Computed values

We ran GGA-PBEsol on a neutral Sb vacancy (site 1 of 3) in MgLa2Ni3Sb4 (P-4m2) (30-atom cell, from the pure elements) and found that its formation enthalpy is 1.61 eV.

When a sheet of WSSe (Pmma) (1 layer) is calculated with HSE12s, the calculated Eg (direct) is 2.042 eV and the mh* (harmonic average over directions) is 0.369 m0. When WSSe (alloy, P63/mmc) is measured, the optical gap is 1.77 eV (1 layer, micro-photoluminescence peak).